We ran r2SCAN meta-GGA on monoclinic Ag1 Ga1 S1 Te1 in Cc, No. 9 (temperature: 300) and found that its r2SCAN BTE lattice thermal conductivity along c at 300 K is 1.28 W/(m·K).

We ran r2SCAN+rVV10 on monoclinic O4 Sc6 Se5 in C2/m, No. 12 (temperature: 300) and found that its r2SCAN BTE lattice thermal conductivity along c at 300 K is 3.25 W/(m·K).

We ran r2SCAN meta-GGA on rhombohedral Ga2 Mg1 N2 in R-3m, No. 166 (temperature: 300) and found that its r2SCAN BTE lattice thermal conductivity along c at 300 K is 23.06 W/(m·K).

When CdGa2SnP4 in I-42m (temperature: 300) is calculated with r2SCAN+rVV10, the r2SCAN BTE lattice thermal conductivity along c at 300 K is 24.59 W/(m·K).

We ran r2SCAN+rVV10 on tetragonal Ga1 In1 Te4 Tl2 in I-42m, No. 121 (temperature: 300) and found that its r2SCAN BTE lattice thermal conductivity along c at 300 K is 0.80 W/(m·K).

When monoclinic Ac1 O4 Ta1 in P2_1/c, No. 14 (temperature: 300) is calculated with r2SCAN meta-GGA, the r2SCAN BTE lattice thermal conductivity along c at 300 K is 1.29 W/(m·K).

When AlSi2C2N in P3m1 (temperature: 300, grain: 20) is calculated with r2SCAN+rVV10, the r2SCAN BTE lattice thermal conductivity along c at 300 K is 181.40 W/(m·K).

When trigonal Ag1 Au1 Cu1 Te6 Y3 in P3, No. 143 (temperature: 300) is calculated with r2SCAN meta-GGA, the r2SCAN BTE lattice thermal conductivity along c at 300 K is 0.44 W/(m·K).

When rhombohedral B4 Bi1 Hf2 O12 Tl1 in R-3, No. 148 (temperature: 300) is calculated with r2SCAN meta-GGA, the r2SCAN BTE lattice thermal conductivity along c at 300 K is 0.64 W/(m·K).

When pyrochlore yttrium pyrogermanate (temperature: 300) is calculated with r2SCAN meta-GGA, the r2SCAN BTE lattice thermal conductivity along c at 300 K is 7.69 W/(m·K).

We ran r2SCAN meta-GGA on monoclinic Bi2 Cs2 Nb1 O12 Rb1 V2 in C2/c, No. 15 (temperature: 300) and found that its r2SCAN BTE lattice thermal conductivity along c at 300 K is 0.97 W/(m·K).

We ran r2SCAN+rVV10 on orthorhombic I1 S1 Sc1 in Pmmn, No. 59 (temperature: 300) and found that its r2SCAN BTE lattice thermal conductivity along c at 300 K is 0.69 W/(m·K).

When monoclinic Cs6 Hf1 O8 Rb2 Sn1 in P2_1, No. 4 (temperature: 300) is calculated with r2SCAN meta-GGA, the r2SCAN BTE lattice thermal conductivity along c at 300 K is 0.57 W/(m·K).

We ran r2SCAN meta-GGA on schafarzikite-type zinc antimonite (temperature: 300) and found that its r2SCAN BTE lattice thermal conductivity along c at 300 K is 2.67 W/(m·K).

We ran r2SCAN+rVV10 on orthorhombic Be1 Cs2 Ge1 Te4 in Fddd, No. 70 (temperature: 300) and found that its r2SCAN BTE lattice thermal conductivity along c at 300 K is 0.22 W/(m·K).

We ran r2SCAN+rVV10 on rhombohedral Be2 Se3 Zn1 in R3m, No. 160 (temperature: 300, grain: 20) and found that its r2SCAN BTE lattice thermal conductivity along c at 300 K is 17.21 W/(m·K).

We ran r2SCAN+rVV10 on trigonal Ce1 Li2 P2 in P-3m1, No. 164 (temperature: 300, grain: 50) and found that its r2SCAN BTE lattice thermal conductivity along c at 300 K is 7.94 W/(m·K) and its fraction of lattice thermal conductivity κL retained in 50 nm grains at 300 K in r2SCAN with van der Waals interactions is 42 %.

When tetragonal magnesium silver antimonide (MgAgSb) in I-4c2, No. 120 (temperature: 300) is calculated with r2SCAN+rVV10, the r2SCAN BTE lattice thermal conductivity along c at 300 K is 0.54 W/(m·K). Experiment gives it a thermal conductivity of 0.85 W/(m K) (300 K, less the electrons' part, fit to measured lattice thermal conductivity).

We ran r2SCAN meta-GGA on rhombohedral silicon carbide (SiC) in R-3m, No. 166 (temperature: 300, grain: 20) and found that its r2SCAN BTE lattice thermal conductivity along c at 300 K is 232.62 W/(m·K). Experimentally, SiC (4H, P63mc) has a thermal conductivity of 345 W/(m K) (single crystal, along c, 300 K, semi-insulating).

We ran r2SCAN meta-GGA on tetragonal Ge4 Mg3 Pb2 S16 Sr2 Tl2 in I-42d, No. 122 (temperature: 300) and found that its r2SCAN BTE lattice thermal conductivity along c at 300 K is 0.36 W/(m·K).

When tetragonal Al1 F6 Li1 Mg1 in P4_2nm, No. 102 (temperature: 300) is calculated with r2SCAN meta-GGA, the r2SCAN BTE lattice thermal conductivity along c at 300 K is 6.82 W/(m·K).

We ran r2SCAN meta-GGA on tetragonal zirconium silicate (ZrSiO4) in I4_1/amd, No. 141 (temperature: 300) and found that its r2SCAN BTE lattice thermal conductivity along c at 300 K is 24.18 W/(m·K) and its r2SCAN-calculated κph/CLTE at T = 300 K is 7.55 MW/m. When it is measured, the thermal conductivity is 4.05 W/(m K) (zircon, single crystal, along c, 311 K, natural mineral, high vacuum apparatus).

We ran r2SCAN+rVV10 on K2Sr6Cd7Ge39 in R3 (temperature: 300) and found that its r2SCAN BTE lattice thermal conductivity along c at 300 K is 0.45 W/(m·K).

When zircon-type yttrium arsenate in I4_1/amd, No. 141 (temperature: 300) is calculated with r2SCAN meta-GGA, the r2SCAN BTE lattice thermal conductivity along c at 300 K is 17.96 W/(m·K) and the r2SCAN-calculated κph/CLTE at T = 300 K is 3.52 MW/m.

When monoclinic Ru1 Sb2 Te1 in P2_1/c, No. 14 (temperature: 300, grain: 50) is calculated with r2SCAN meta-GGA, the r2SCAN BTE lattice thermal conductivity along c at 300 K is 10.33 W/(m·K) and the ratio of polycrystalline to single-crystal lattice thermal conductivity for 50 nm grains at 300 K in r2SCAN is 32 %. In experiments on Ru1 Sb2 Te1 (alloy, Im-3), the thermal conductivity is 2.8 W/(m K) (295 K, less the electrons' part, measured total less Wiedemann-Franz part).

When orthorhombic thallium(III) bromide (TlBr3) in Cccm, No. 66 (temperature: 300) is calculated with r2SCAN meta-GGA, the r2SCAN BTE lattice thermal conductivity along c at 300 K is 0.50 W/(m·K).

When cubic La1 O6 Y3 in Ia-3, No. 206 (temperature: 300) is calculated with r2SCAN meta-GGA, the r2SCAN BTE lattice thermal conductivity along c at 300 K is 6.96 W/(m·K).

We ran r2SCAN+rVV10 on TmCuZnS3 in R3m (temperature: 300) and found that its r2SCAN BTE lattice thermal conductivity along c at 300 K is 6.26 W/(m·K).

We ran r2SCAN meta-GGA on tetragonal PbTiO3 in P4mm (temperature: 300) and found that its r2SCAN BTE lattice thermal conductivity along c at 300 K is 3.95 W/(m·K). Experimentally, it has a thermal conductivity of 2 W/(m K) (single crystal).

When orthorhombic Ge1 O4 Si1 in Cmmm, No. 65 (temperature: 300, grain: 20) is calculated with r2SCAN meta-GGA, the r2SCAN BTE lattice thermal conductivity along c at 300 K is 67.64 W/(m·K).

We ran r2SCAN meta-GGA on tetragonal Al1 O6 Sb1 Ti1 in P4_2nm, No. 102 (temperature: 300) and found that its r2SCAN BTE lattice thermal conductivity along c at 300 K is 16.39 W/(m·K).

We ran r2SCAN meta-GGA on triclinic B4 Ca1 La2 O12 Th1 in P-1, No. 2 (temperature: 300) and found that its r2SCAN BTE lattice thermal conductivity along c at 300 K is 1.68 W/(m·K).